Relaxed structures from a DFT study of interstitial W in La2O3 (Ia-3)

They can include metastable forms and reference structures, such as a clean host or a free molecule. Learned potentials proposed many of the starting structures, and made any amorphous part.

A periodic cell (La32O48W, charge +4), relaxed in r2SCAN with forces of up to 0.16 eV/Å left:
81
Lattice="0 0 -11.3787 0 11.3787 0 11.3787 0 0" pbc="T T T"
La 5.7 11.372 -11.371
O 7.222 4.235 -10.307
O 4.119 1.476 -10.229
O 1.547 7.186 -10.158
O 4.44 9.747 -9.979
O 10.189 1.621 -9.945
O 1.175 4.096 -9.909
O 9.572 9.817 -9.888
O 1.484 10.341 -9.867
O 7.13 1.257 -9.799
O 4.218 4.579 -9.821
O 7.147 7.502 -9.782
O 9.801 7.196 -9.01
La 5.621 2.86 -8.882
La 0.334 8.671 -8.729
La 3.192 0.043 -8.558
La 8.854 0.312 -8.542
La 8.216 5.378 -8.526
La 2.499 5.644 -8.506
W 8.532 8.532 -8.534
La 5.355 8.394 -8.34
La 0.065 2.818 -8.185
O 7.265 9.871 -8.066
O 9.941 4.43 -7.269
O 9.916 9.561 -7.286
O 1.47 1.104 -7.244
O 4.514 1.589 -7.155
O 4.206 6.725 -7.197
O 7.496 7.251 -7.177
O 6.874 4.068 -7.127
O 1.247 7.319 -7.087
O 4.142 9.877 -6.908
O 9.843 1.45 -6.758
O 1.566 4.209 -6.839
La 5.594 0.041 -5.655
La 2.832 2.522 -5.687
La 11.368 5.694 -5.692
La 8.565 3.163 -5.615
La 5.692 5.632 -5.648
La 2.882 8.187 -5.601
La 0.027 11.377 -5.632
La 8.539 8.744 -5.494
O 7.229 1.448 -4.578
O 4.145 4.229 -4.553
O 9.784 7.117 -4.457
O 1.599 9.908 -4.513
O 6.79 9.81 -4.307
O 1.129 1.548 -4.24
O 10.235 4.128 -4.198
O 4.576 7.219 -4.214
O 4.231 1.128 -4.149
O 7.167 4.519 -4.062
O 1.47 6.835 -4.091
O 9.924 10.167 -4.106
La 5.689 2.845 -3.169
La 0.039 8.514 -3.143
La 8.195 0.033 -2.898
La 3.179 5.678 -2.852
La 2.511 0.009 -2.835
La 8.875 5.654 -2.787
La 0.004 2.852 -2.524
La 5.65 8.55 -2.544
O 9.905 1.173 -1.627
O 7.145 6.898 -1.58
O 4.219 10.231 -1.594
O 6.828 1.557 -1.494
O 1.459 4.561 -1.538
O 1.113 9.847 -1.473
O 4.56 4.139 -1.448
O 10.277 7.257 -1.378
O 4.09 7.158 -1.174
O 7.283 9.948 -1.23
O 1.54 1.459 -1.136
O 9.84 4.239 -1.109
La 8.527 8.321 -0.19
La 8.496 2.528 -0.08
La 5.662 5.688 -0.054
La 2.806 8.877 -0.085
La 11.375 0.054 -0.038
La 2.856 3.166 -0.004
La 0.096 5.645 -0.034

A periodic cell (La32O48W, charge +4, atomic moments summing to 1.7 μB), relaxed in r2SCAN:
81
Lattice="0 0 -11.3787 0 11.3787 0 11.3787 0 0" pbc="T T T"
La 5.697 11.367 -11.37
O 7.223 4.257 -10.309
O 4.118 1.478 -10.234
O 1.586 7.155 -10.166
O 4.436 9.777 -9.954
O 10.169 1.588 -9.914
O 1.183 4.086 -9.901
O 9.396 9.815 -9.905
O 7.113 1.251 -9.778
O 4.231 4.586 -9.837
O 7.166 7.67 -9.82
O 1.43 10.309 -9.849
O 9.82 7.164 -9.349
La 5.621 2.884 -8.878
La 0.282 8.581 -8.765
La 3.154 0.054 -8.567
La 8.29 5.409 -8.573
La 8.778 0.279 -8.493
La 2.533 5.633 -8.501
W 8.534 8.533 -8.534
La 5.407 8.485 -8.302
La 0.067 2.804 -8.189
O 7.248 9.902 -7.719
O 9.954 4.435 -7.289
O 1.457 1.101 -7.23
O 4.504 1.601 -7.165
O 6.899 4.098 -7.152
O 4.258 6.756 -7.218
O 7.673 7.252 -7.162
O 9.902 9.396 -7.247
O 1.252 7.289 -7.111
O 4.103 9.911 -6.901
O 9.846 1.429 -6.757
O 1.571 4.208 -6.833
La 5.616 0.04 -5.687
La 2.827 2.513 -5.686
La 11.371 5.697 -5.697
La 8.567 3.156 -5.635
La 5.686 5.615 -5.649
La 2.884 8.189 -5.622
La 0.037 11.376 -5.616
La 8.495 8.768 -5.41
O 7.231 1.46 -4.587
O 4.147 4.225 -4.559
O 1.604 9.901 -4.505
O 9.774 7.111 -4.437
O 6.758 9.841 -4.267
O 4.228 1.125 -4.152
O 1.127 1.537 -4.227
O 10.233 4.117 -4.208
O 4.585 7.231 -4.226
O 7.166 4.506 -4.082
O 1.478 6.832 -4.116
O 9.913 10.164 -4.099
La 5.685 2.828 -3.174
La 0.054 8.499 -3.156
La 8.187 0.063 -2.89
La 3.171 5.684 -2.86
La 2.515 0.004 -2.829
La 8.879 5.624 -2.799
La 0.003 2.858 -2.513
La 5.635 8.57 -2.531
O 9.901 1.179 -1.607
O 7.154 6.903 -1.59
O 4.21 10.235 -1.572
O 6.834 1.569 -1.48
O 4.561 4.15 -1.461
O 1.459 4.562 -1.536
O 1.104 9.835 -1.46
O 10.309 7.225 -1.422
O 7.295 9.956 -1.252
O 4.085 7.164 -1.184
O 1.542 1.462 -1.129
O 9.836 4.227 -1.102
La 8.572 8.298 -0.279
La 8.502 2.531 -0.053
La 5.653 5.689 -0.071
La 2.806 8.877 -0.066
La 0.001 0.073 -0.041
La 2.86 3.174 -0.001
La 0.071 5.647 0

A periodic cell (La32O48W, charge +2, atomic moments summing to 1.8 μB), relaxed in r2SCAN with forces of up to 0.11 eV/Å left:
81
Lattice="0 0 -11.3787 0 11.3787 0 11.3787 0 0" pbc="T T T"
La 0.031 5.687 -11.362
O 7.229 4.228 -10.287
O 4.103 1.482 -10.23
O 1.597 7.153 -10.19
O 4.469 9.78 -9.961
O 10.193 1.613 -9.929
O 1.169 4.101 -9.902
O 9.618 9.85 -9.948
O 7.115 1.226 -9.802
O 4.221 4.572 -9.815
O 7.086 7.449 -9.809
O 1.47 10.29 -9.848
O 9.825 7.115 -9.538
La 5.638 2.87 -8.88
La 0.199 8.582 -8.796
La 3.172 0.032 -8.559
La 8.253 5.485 -8.555
La 8.815 0.201 -8.512
La 2.517 5.656 -8.506
W 8.534 8.533 -8.534
La 5.488 8.484 -8.271
La 0.048 2.818 -8.188
O 7.243 9.95 -7.528
O 1.466 1.115 -7.252
O 9.953 4.462 -7.264
O 9.981 9.616 -7.258
O 4.52 1.586 -7.165
O 4.218 6.776 -7.217
O 6.874 4.074 -7.139
O 7.45 7.215 -7.12
O 1.219 7.286 -7.106
O 4.091 9.913 -6.876
O 9.838 1.459 -6.78
O 1.584 4.204 -6.836
La 5.658 0.002 -5.706
La 2.839 2.498 -5.688
La 0.001 5.691 -5.682
La 5.708 5.659 -5.682
La 0.004 11.356 -5.665
La 8.561 3.164 -5.641
La 2.872 8.188 -5.632
La 8.514 8.791 -5.563
O 7.245 1.455 -4.575
O 4.143 4.229 -4.562
O 9.791 7.112 -4.476
O 1.586 9.904 -4.52
O 4.235 1.119 -4.153
O 1.127 1.541 -4.235
O 10.233 4.11 -4.196
O 4.575 7.24 -4.222
O 6.784 9.835 -4.248
O 7.162 4.519 -4.094
O 1.482 6.838 -4.095
O 9.927 10.198 -4.099
La 5.684 2.839 -3.188
La 0.018 8.511 -3.161
La 8.197 0.028 -2.88
La 2.498 0.002 -2.839
La 3.191 5.684 -2.847
La 8.871 5.661 -2.809
La 0.005 2.848 -2.501
La 5.671 8.553 -2.527
O 9.907 1.167 -1.593
O 7.141 6.867 -1.587
O 4.208 10.227 -1.592
O 6.834 1.577 -1.493
O 4.562 4.144 -1.454
O 1.452 4.568 -1.535
O 1.112 9.825 -1.466
O 10.282 7.233 -1.44
O 4.102 7.163 -1.168
O 7.277 9.955 -1.213
O 1.544 1.457 -1.126
O 9.823 4.232 -1.114
La 8.552 8.274 -0.124
La 2.815 8.878 -0.056
La 11.36 0.026 -0.005
La 8.504 2.523 -0.048
La 2.85 3.188 -0.002
La 5.684 5.708 -0.024
La 5.689 11.377 -0.005

A periodic cell (La32O48W), relaxed in r2SCAN with forces of up to 0.16 eV/Å left:
81
Lattice="0 0 -11.3787 0 11.3787 0 11.3787 0 0" pbc="T T T"
La 5.713 5.715 -11.375
La 11.35 11.375 -11.352
La 11.376 5.713 -11.349
O 7.242 4.218 -10.276
O 4.092 1.494 -10.226
O 1.603 7.132 -10.208
O 4.467 9.815 -9.97
O 9.742 9.84 -10.017
O 10.208 1.603 -9.934
O 1.16 4.101 -9.903
O 7.098 1.221 -9.813
O 4.226 4.564 -9.81
O 7.051 7.326 -9.841
O 1.469 10.277 -9.825
O 9.841 7.049 -9.74
La 5.664 2.875 -8.875
La 0.088 8.529 -8.784
La 3.167 0.022 -8.556
La 8.784 0.086 -8.538
La 8.283 5.599 -8.53
La 2.522 5.666 -8.51
W 8.534 8.534 -8.534
La 5.599 8.536 -8.284
La 0.024 2.812 -8.192
O 1.461 1.122 -7.257
O 9.97 4.467 -7.253
O 7.226 10.016 -7.327
O 4.529 1.586 -7.164
O 4.221 6.789 -7.241
O 10.017 9.74 -7.225
O 6.858 4.085 -7.132
O 7.326 7.226 -7.05
O 1.22 7.251 -7.098
O 4.084 9.934 -6.859
O 9.825 1.468 -6.79
O 1.596 4.193 -6.842
La 2.847 2.489 -5.684
La 8.556 3.168 -5.666
La 0.002 5.684 -5.685
La 5.721 5.694 -5.713
La 2.876 8.191 -5.664
La 11.353 11.348 -5.692
La 5.691 11.353 -5.719
La 8.535 8.783 -5.599
O 7.258 1.461 -4.567
O 4.131 4.23 -4.556
O 9.814 7.097 -4.468
O 1.586 9.903 -4.53
O 1.133 1.554 -4.229
O 10.226 4.092 -4.194
O 4.566 7.257 -4.226
O 6.79 9.827 -4.218
O 4.231 1.13 -4.132
O 7.163 4.529 -4.102
O 1.493 6.841 -4.093
O 9.935 10.209 -4.085
La 5.685 2.846 -3.199
La 0.022 8.511 -3.167
La 8.193 0.024 -2.875
La 2.491 0.001 -2.846
La 3.198 5.685 -2.842
La 8.874 5.665 -2.813
La 0.004 2.841 -2.49
La 5.666 8.554 -2.52
O 9.906 1.157 -1.586
O 1.457 4.557 -1.556
O 7.132 6.857 -1.601
O 4.196 10.225 -1.594
O 6.841 1.595 -1.495
O 4.556 4.133 -1.46
O 10.277 7.24 -1.469
O 1.121 9.81 -1.461
O 4.101 7.162 -1.158
O 7.254 9.969 -1.22
O 1.557 1.457 -1.132
O 9.809 4.226 -1.122
La 8.531 8.283 -0.088
La 5.687 0.004 -0.002
La 8.511 2.519 -0.024
La 2.842 3.197 -0.006
La 2.811 8.874 -0.025

A periodic cell (La32O48W, charge +6), relaxed in r2SCAN with forces of up to 0.14 eV/Å left:
81
Lattice="0 0 -11.3787 0 11.3787 0 11.3787 0 0" pbc="T T T"
O 7.236 4.276 -10.31
O 4.115 1.486 -10.227
O 1.568 7.159 -10.141
O 4.413 9.782 -9.971
O 10.141 1.567 -9.907
O 1.187 4.076 -9.906
O 7.097 1.275 -9.783
O 4.232 4.587 -9.845
O 7.228 7.818 -9.773
O 9.247 9.772 -9.836
O 1.413 10.308 -9.833
O 9.776 7.227 -9.244
La 5.606 2.892 -8.874
La 0.38 8.565 -8.732
La 3.149 0.074 -8.567
La 8.333 5.31 -8.566
La 8.732 0.376 -8.501
La 2.541 5.613 -8.5
W 8.532 8.531 -8.533
La 5.311 8.502 -8.334
La 0.085 2.792 -8.192
O 7.293 9.836 -7.817
O 9.97 4.409 -7.286
O 9.838 9.244 -7.292
O 1.459 1.099 -7.219
O 4.501 1.612 -7.161
O 6.924 4.121 -7.16
O 4.278 6.758 -7.234
O 7.822 7.29 -7.227
O 1.277 7.283 -7.096
O 4.122 9.907 -6.925
O 9.83 1.411 -6.757
O 1.574 4.201 -6.839
La 5.585 0.064 -5.653
La 2.826 2.521 -5.673
La 0.009 5.676 -5.679
La 0.062 0.035 -5.587
La 8.566 3.151 -5.614
La 5.654 5.584 -5.625
La 2.894 8.194 -5.605
La 8.5 8.731 -5.31
O 7.219 1.46 -4.588
O 4.14 4.222 -4.556
O 1.611 9.905 -4.501
O 9.781 7.095 -4.41
O 6.757 9.832 -4.279
O 1.132 1.543 -4.22
O 10.227 4.114 -4.201
O 4.589 7.22 -4.231
O 4.222 1.132 -4.141
O 7.159 4.504 -4.075
O 1.485 6.839 -4.117
O 9.907 10.14 -4.123
La 5.672 2.829 -3.167
La 0.073 8.498 -3.147
La 8.193 0.083 -2.895
La 3.166 5.675 -2.861
La 2.524 0.013 -2.826
La 8.873 5.606 -2.794
La 0.014 2.861 -2.523
La 5.614 8.567 -2.542
O 9.908 1.185 -1.613
O 7.159 6.926 -1.564
O 4.203 10.226 -1.573
O 6.838 1.574 -1.489
O 4.556 4.144 -1.468
O 1.468 4.554 -1.548
O 1.1 9.846 -1.458
O 10.308 7.236 -1.408
O 7.285 9.971 -1.278
O 4.078 7.161 -1.187
O 1.548 1.467 -1.133
O 9.847 4.229 -1.1
La 8.566 8.336 -0.374
La 0.036 0.103 -0.063
La 8.499 2.538 -0.076
La 5.625 5.651 -0.102
La 2.794 8.871 -0.083
La 5.678 0.012 -0.011
La 2.864 3.167 -0.013
La 0.105 5.625 -0.038

A periodic cell (La32O48W, charge +1, atomic moments summing to 0.8 μB), relaxed in r2SCAN:
81
Lattice="0 0 -11.3787 0 11.3787 0 11.3787 0 0" pbc="T T T"
La 11.346 0.011 -11.368
La 0.009 5.697 -11.347
O 7.227 4.226 -10.286
O 4.097 1.487 -10.227
O 1.605 7.141 -10.204
O 4.483 9.805 -9.958
O 9.662 9.846 -9.995
O 10.202 1.605 -9.925
O 1.167 4.104 -9.901
O 7.109 1.205 -9.805
O 4.232 4.567 -9.815
O 7.071 7.404 -9.846
O 1.462 10.284 -9.841
O 9.847 7.071 -9.661
La 5.659 2.866 -8.875
La 0.138 8.561 -8.803
La 3.163 0.025 -8.555
La 8.263 5.549 -8.564
La 8.805 0.138 -8.505
La 2.525 5.662 -8.512
W 8.533 8.533 -8.533
La 5.551 8.506 -8.263
La 0.03 2.821 -8.191
O 7.221 9.996 -7.406
O 1.457 1.12 -7.252
O 9.958 4.482 -7.262
O 4.521 1.584 -7.166
O 4.227 6.782 -7.227
O 9.997 9.663 -7.221
O 6.865 4.083 -7.142
O 7.406 7.219 -7.071
O 1.207 7.26 -7.109
O 4.084 9.924 -6.864
O 9.84 1.461 -6.781
O 1.592 4.199 -6.839
La 2.844 2.494 -5.686
La 8.557 3.162 -5.663
La 0.009 5.678 -5.68
La 5.721 5.678 -5.698
La 2.866 8.192 -5.658
La 11.368 11.346 -5.677
La 5.679 11.369 -5.72
La 8.507 8.805 -5.552
O 7.255 1.458 -4.567
O 4.14 4.232 -4.557
O 9.803 7.109 -4.483
O 1.585 9.9 -4.521
O 1.129 1.546 -4.231
O 10.228 4.097 -4.2
O 4.567 7.253 -4.23
O 6.782 9.839 -4.228
O 4.235 1.129 -4.141
O 7.165 4.522 -4.104
O 1.488 6.837 -4.096
O 9.925 10.201 -4.083
La 5.689 2.843 -3.193
La 0.024 8.511 -3.163
La 8.192 0.028 -2.867
La 2.495 0.001 -2.845
La 3.193 5.687 -2.842
La 8.876 5.659 -2.822
La 11.377 2.843 -2.494
La 5.664 8.556 -2.525
O 9.901 1.165 -1.583
O 7.142 6.864 -1.606
O 4.201 10.228 -1.592
O 6.84 1.591 -1.488
O 4.559 4.14 -1.456
O 1.454 4.558 -1.547
O 10.285 7.226 -1.461
O 1.121 9.813 -1.458
O 4.105 7.166 -1.166
O 7.264 9.957 -1.205
O 1.548 1.456 -1.13
O 9.811 4.229 -1.12
La 8.561 8.261 -0.136
La 5.68 0.009 -0.009
La 8.511 2.524 -0.024
La 2.843 3.192 0
La 5.699 5.721 -0.011
La 2.823 8.874 -0.03

A periodic cell (La32O48W, charge +3, atomic moments summing to 2.6 μB), relaxed in r2SCAN with forces of up to 0.14 eV/Å left:
81
Lattice="0 0 -11.3787 0 11.3787 0 11.3787 0 0" pbc="T T T"
La 5.694 0.001 -11.375
La 0.047 5.669 -11.374
O 7.228 4.236 -10.294
O 4.105 1.48 -10.231
O 1.592 7.148 -10.185
O 4.459 9.785 -9.954
O 10.186 1.596 -9.917
O 1.173 4.093 -9.906
O 9.525 9.816 -9.931
O 7.117 1.229 -9.782
O 4.226 4.575 -9.827
O 7.136 7.542 -9.818
O 1.449 10.295 -9.842
O 9.818 7.134 -9.522
La 5.633 2.873 -8.881
La 0.226 8.568 -8.795
La 3.163 0.041 -8.557
La 8.268 5.463 -8.565
La 8.8 0.223 -8.501
La 2.526 5.647 -8.509
W 8.534 8.533 -8.534
La 5.461 8.497 -8.271
La 0.054 2.815 -8.186
O 7.25 9.931 -7.545
O 9.952 4.459 -7.284
O 1.461 1.112 -7.24
O 4.516 1.594 -7.161
O 6.881 4.09 -7.15
O 4.24 6.77 -7.223
O 9.932 9.523 -7.249
O 1.229 7.281 -7.113
O 7.542 7.25 -7.136
O 4.096 9.918 -6.882
O 9.839 1.451 -6.772
O 1.582 4.207 -6.836
La 5.642 0.019 -5.693
La 2.835 2.505 -5.684
La 5.7 5.638 -5.667
La 11.373 5.688 -5.692
La 8.558 3.169 -5.644
La 2.877 8.189 -5.635
La 0.022 11.371 -5.642
La 8.5 8.793 -5.464
O 7.242 1.461 -4.578
O 4.145 4.233 -4.564
O 9.784 7.114 -4.462
O 1.595 9.904 -4.518
O 1.125 1.538 -4.231
O 10.232 4.107 -4.202
O 4.578 7.238 -4.229
O 6.775 9.838 -4.241
O 4.232 1.124 -4.147
O 7.163 4.518 -4.089
O 1.482 6.833 -4.111
O 9.918 10.184 -4.098
La 5.685 2.837 -3.186
La 0.044 8.507 -3.163
La 8.187 0.049 -2.876
La 3.184 5.687 -2.85
La 2.504 -0.001 -2.835
La 8.88 5.639 -2.812
La 0.004 2.849 -2.503
La 5.646 8.558 -2.526
O 9.905 1.169 -1.598
O 7.149 6.882 -1.589
O 4.208 10.232 -1.577
O 6.836 1.581 -1.486
O 4.563 4.146 -1.459
O 1.456 4.562 -1.541
O 1.109 9.827 -1.46
O 10.293 7.229 -1.447
O 4.094 7.163 -1.17
O 7.283 9.952 -1.227
O 1.542 1.454 -1.122
O 9.827 4.226 -1.111
La 8.568 8.273 -0.223
La 2.81 8.877 -0.053
La 11.367 0.047 -0.02
La 8.509 2.52 -0.045
La 2.855 3.183 -0.005
La 5.666 5.692 -0.047

A periodic cell (La32O48W, charge +5, atomic moments summing to 0.9 μB), relaxed in r2SCAN with forces of up to 0.11 eV/Å left:
81
Lattice="0 0 -11.3787 0 11.3787 0 11.3787 0 0" pbc="T T T"
La 5.696 11.37 -11.376
O 7.223 4.261 -10.314
O 4.122 1.478 -10.235
O 1.56 7.175 -10.144
O 4.42 9.762 -9.973
O 10.161 1.599 -9.921
O 1.179 4.087 -9.903
O 9.387 9.806 -9.859
O 7.111 1.268 -9.786
O 4.224 4.59 -9.837
O 7.187 7.679 -9.782
O 1.442 10.327 -9.85
O 9.789 7.218 -9.164
La 5.607 2.884 -8.88
La 0.356 8.621 -8.724
La 3.167 0.065 -8.568
La 8.281 5.342 -8.555
La 8.786 0.346 -8.514
La 2.521 5.622 -8.498
W 8.534 8.533 -8.534
La 5.333 8.445 -8.342
La 0.081 2.803 -8.186
O 7.28 9.849 -7.904
O 9.956 4.42 -7.282
O 9.88 9.387 -7.284
O 1.463 1.096 -7.23
O 4.508 1.6 -7.163
O 4.246 6.739 -7.216
O 7.681 7.26 -7.208
O 6.907 4.088 -7.146
O 1.268 7.304 -7.093
O 4.128 9.891 -6.922
O 9.843 1.426 -6.753
O 1.566 4.208 -6.831
La 5.588 0.05 -5.663
La 2.831 2.52 -5.687
La 11.371 5.695 -5.691
La 0.048 0.013 -5.604
La 8.573 3.15 -5.61
La 5.678 5.604 -5.639
La 2.896 8.187 -5.596
La 8.517 8.736 -5.39
O 7.223 1.452 -4.591
O 4.146 4.223 -4.556
O 1.607 9.902 -4.508
O 9.776 7.105 -4.42
O 6.772 9.823 -4.294
O 1.132 1.547 -4.229
O 10.237 4.125 -4.202
O 4.592 7.218 -4.224
O 4.226 1.129 -4.146
O 7.165 4.508 -4.074
O 1.477 6.832 -4.109
O 9.912 10.148 -4.114
La 5.687 2.83 -3.168
La 0.061 8.502 -3.148
La 8.194 0.069 -2.901
La 3.174 5.683 -2.858
La 2.514 0.004 -2.831
La 8.873 5.619 -2.787
La 0.001 2.857 -2.52
La 5.627 8.565 -2.541
O 9.902 1.179 -1.614
O 7.155 6.918 -1.574
O 4.21 10.234 -1.579
O 6.831 1.561 -1.486
O 4.556 4.14 -1.459
O 1.464 4.557 -1.543
O 1.097 9.848 -1.464
O 10.296 7.244 -1.394
O 7.292 9.961 -1.269
O 4.08 7.163 -1.181
O 1.543 1.463 -1.133
O 9.845 4.235 -1.098
La 8.55 8.33 -0.298
La 8.495 2.537 -0.078
La 5.64 5.675 -0.083
La 2.793 8.878 -0.091
La 0.011 0.084 -0.049
La 2.857 3.166 0
La 0.101 5.636 -0.027

A periodic cell (La32O48W, charge +4, atomic moments summing to 1.8 μB), relaxed in r2SCAN with forces of up to 0.11 eV/Å left:
81
Lattice="0 0 -11.3787 0 11.3787 0 11.3787 0 0" pbc="T T T"
La 5.649 5.723 -11.377
La 8.495 8.222 -11.368
La 2.868 8.878 -11.364
O 4.093 1.479 -10.231
O 7.265 4.244 -10.235
O 1.636 7.184 -10.177
O 9.721 9.919 -10.175
O 10.115 1.508 -9.986
O 1.243 4.215 -9.985
O 6.862 7.25 -9.891
O 4.501 9.854 -9.892
O 7.158 1.158 -9.801
O 4.2 4.559 -9.792
O 9.948 6.807 -9.763
O 1.41 10.303 -9.767
La 5.684 2.859 -8.912
La 11.373 8.551 -8.905
La 11.362 2.866 -8.702
La 3.175 0.023 -8.585
La 8.185 5.698 -8.588
La 2.543 5.756 -8.559
La 8.814 11.349 -8.561
La 5.676 8.548 -8.232
O 4.222 6.859 -7.279
O 7.138 10.235 -7.284
O 1.263 1.531 -7.164
O 4.568 1.566 -7.193
O 6.79 4.157 -7.191
O 10.1 4.202 -7.159
O 1.172 7.329 -7.175
O 10.186 9.773 -7.177
O 7.314 7.155 -6.891
O 4.05 9.945 -6.889
O 10.018 1.578 -6.479
O 1.349 4.149 -6.477
W 11.372 2.863 -5.837
La 11.266 6.003 -5.755
La 0.097 11.098 -5.756
La 3.099 2.551 -5.7
La 8.263 3.17 -5.703
La 5.709 5.78 -5.679
La 2.882 8.229 -5.686
La 8.476 8.872 -5.683
La 5.655 11.323 -5.687
O 7.197 1.447 -4.558
O 4.167 4.273 -4.558
O 9.71 7.166 -4.466
O 1.657 9.937 -4.463
O 0.963 1.837 -4.434
O 10.399 3.885 -4.433
O 1.391 6.885 -4.151
O 4.518 7.309 -4.236
O 6.84 9.794 -4.237
O 9.969 10.219 -4.155
O 4.17 1.196 -4.094
O 7.192 4.52 -4.092
La 5.677 2.86 -3.131
La 11.368 8.553 -3.113
La 3.148 5.716 -2.877
La 8.209 11.375 -2.873
La 8.804 5.739 -2.78
La 2.556 11.368 -2.776
La 5.683 8.549 -2.513
La 11.37 2.86 -2.375
O 9.886 1.166 -1.596
O 1.469 4.557 -1.594
O 7.149 6.85 -1.587
O 4.209 10.246 -1.59
O 6.833 1.578 -1.486
O 4.528 4.145 -1.484
O 10.187 7.319 -1.441
O 1.174 9.78 -1.439
O 1.545 1.468 -1.167
O 9.812 4.253 -1.173
O 4.078 7.177 -1.182
O 7.277 9.922 -1.176
La 8.459 2.522 -0.052
La 2.9 3.203 -0.054
La 0.041 5.788 -0.06
La 11.315 11.311 -0.066
La 5.703 0.001 -0.004

A periodic cell (La64O96W, charge +4, atomic moments summing to 1.7 μB), relaxed in r2SCAN:
161
Lattice="-11.3787 -11.3787 0 -11.3787 0 -11.3787 0 -11.3787 -11.3787" pbc="T T T"
O -13.366 -12.95 -21.288
O -18.516 -18.178 -21.202
O -15.595 -15.083 -21.191
W -14.223 -14.223 -19.914
La -13.964 -11.099 -19.881
La -17.349 -14.265 -19.666
La -11.342 -8.521 -19.561
O -15.498 -12.853 -19.086
O -18.521 -15.986 -18.612
O -12.85 -13.365 -18.637
O -9.926 -10.266 -18.624
O -18.24 -21.15 -18.544
O -15.874 -18.643 -18.536
O -15.078 -15.497 -18.539
O -21.179 -18.555 -18.221
O -12.924 -9.924 -18.153
La -8.529 -8.874 -17.07
La -14.198 -19.622 -17.031
La -17.088 -17.135 -17.023
La -19.924 -14.574 -17.033
La -11.335 -11.359 -17.001
La -14.252 -13.974 -16.788
O -15.514 -9.928 -15.957
O -15.498 -21.284 -15.916
O -18.616 -18.514 -15.949
O -9.799 -12.842 -15.905
O -12.977 -15.63 -15.84
O -12.527 -18.647 -15.609
O -18.18 -15.51 -15.615
O -15.981 -12.929 -15.619
O -10.26 -9.831 -15.62
O -12.532 -7.266 -15.581
O -15.603 -18.23 -15.488
O -21.271 -15.914 -15.49
O -9.919 -15.919 -15.488
O -12.847 -12.573 -15.492
O -7.169 -10.201 -15.491
La -17.075 -19.925 -14.541
La -11.341 -14.248 -14.513
La -3.168 -11.348 -14.271
La -19.572 -17.064 -14.219
La -13.898 -17.093 -14.173
La -8.85 -11.371 -14.208
La -14.574 -11.345 -14.213
La -13.871 -5.722 -14.236
La -11.371 -19.894 -13.904
La -17.085 -14.217 -13.87
La -5.724 -14.196 -13.936
La -11.38 -8.539 -13.884
O -12.842 -21.591 -12.955
O -9.897 -18.241 -12.956
O -15.608 -15.893 -12.973
O -18.554 -12.531 -12.957
O -7.145 -12.525 -12.961
O -12.856 -10.204 -12.988
O -10.227 -12.947 -12.852
O -15.914 -9.801 -12.868
O -6.867 -7.266 -12.858
O -9.931 -6.806 -12.926
O -12.52 -15.495 -12.823
O -21.644 -12.933 -12.83
O -4.542 -9.797 -12.836
O -12.464 -4.141 -12.828
O -18.675 -15.589 -12.553
O -15.484 -12.827 -12.559
O -4.089 -12.814 -12.607
O -9.801 -9.899 -12.556
O -12.948 -18.538 -12.529
O -7.264 -15.603 -12.544
O -12.935 -7.141 -12.492
La -11.356 -22.687 -11.42
La -8.536 -19.571 -11.377
La -11.376 -17.065 -11.361
La -17.066 -17.048 -11.379
La -14.214 -14.542 -11.373
La -19.899 -13.871 -11.412
La -8.583 -13.9 -11.41
La -17.064 -11.381 -11.377
La -11.397 -11.378 -11.377
La -5.69 -11.378 -11.378
La -14.229 -8.888 -11.398
La -2.871 -8.821 -11.413
La -8.52 -8.216 -11.386
La -11.309 -5.733 -11.401
O -15.519 -7.144 -10.293
O -9.781 -15.61 -10.205
O -12.968 -12.833 -10.215
O -18.644 -9.89 -10.225
O -7.271 -9.922 -10.232
O -4.121 -7.133 -10.233
O -9.806 -4.217 -10.184
O -10.202 -18.676 -9.901
O -15.903 -15.479 -9.923
O -18.246 -12.959 -9.929
O -6.918 -12.983 -9.943
O -12.553 -9.784 -9.92
O -1.192 -9.801 -9.909
O -10.216 -7.267 -9.916
O -12.832 -15.906 -9.789
O -9.934 -12.525 -9.81
O -15.619 -10.2 -9.797
O -4.249 -10.15 -9.776
O -7.162 -6.84 -9.809
O -9.924 -1.083 -9.831
O -12.947 -4.216 -9.362
La -11.381 -14.218 -8.853
La -17.101 -8.546 -8.884
La -5.718 -8.486 -8.858
La -11.096 -2.807 -8.783
La -8.244 -11.347 -8.561
La -14.478 -5.97 -8.565
La -8.884 -17.088 -8.527
La -19.558 -11.358 -8.54
La -13.903 -11.383 -8.526
La -8.823 -5.724 -8.511
La -3.163 -5.687 -8.539
La -11.352 -8.583 -8.211
La -5.683 -2.853 -8.215
O -15.611 -12.542 -7.277
O -9.908 -10.229 -7.262
O -12.816 -6.918 -7.29
O -1.448 -6.87 -7.27
O -7.132 -4.545 -7.262
O -6.854 -9.803 -7.154
O -10.197 -15.488 -7.139
O -12.539 -12.968 -7.143
O -4.516 -7.286 -7.147
O -10.148 -4.088 -7.126
O -7.262 -12.853 -6.887
O -4.098 -4.235 -6.851
O -7.282 -1.458 -6.865
O -12.949 -9.934 -6.832
O -9.798 -7.147 -6.84
La -11.382 -17.064 -5.693
La -14.227 -13.903 -5.693
La -17.067 -11.382 -5.705
La -11.381 -11.395 -5.688
La -5.761 -11.338 -5.669
La -8.55 -8.853 -5.686
La -2.839 -8.182 -5.671
La -11.377 -5.69 -5.689
La -5.672 -5.691 -5.692
La -8.484 -3.167 -5.663
O -9.771 -12.856 -4.514
O -7.268 -7.169 -4.516
O -1.58 -4.239 -4.508
O -10.203 -9.799 -4.211
O -6.839 -4.118 -4.22
O -4.542 -1.57 -4.245
O -12.836 -12.551 -4.092
O -7.139 -10.262 -4.144
O -4.212 -6.865 -4.081
La -11.36 -14.229 -3.196
La -5.689 -8.529 -3.186
La -8.213 -5.695 -2.863
La -8.874 -11.38 -2.849
O -4.218 -4.493 -1.579
O -6.806 -7.235 -1.45
O -9.829 -9.929 -1.119
La -2.814 -3.093 -0.283
La -5.727 -5.709 -0.07
